A-type Y2O3 (P-3m1), (11-20) surface, 5.5 Å film | HSE06@PBE | theoretical band gap: 3.65 eV [measured: bulk Y2O3 (Ia-3): band gap 5.6 eV (approximate)]
tin monoxide (SnO) (Pnma), two-dimensional crystal, 2 layers thick | optB88-vdW | theoretical band gap: 2.20 eV [measured: SnO (P4/nmm): optical gap 4.2 eV (nanostructure, 1 layer, electron energy-loss onset)]
Ta2WMoSi8 (Cmm2), (010) surface, 8.0 Å film | r²SCAN | theoretical band gap: 0.00 eV
zinc-blende cadmium oxide | TASK | theoretical band gap: 0.77 eV [measured: CdO (Fm-3m): optical gap 2.5 eV (direct)]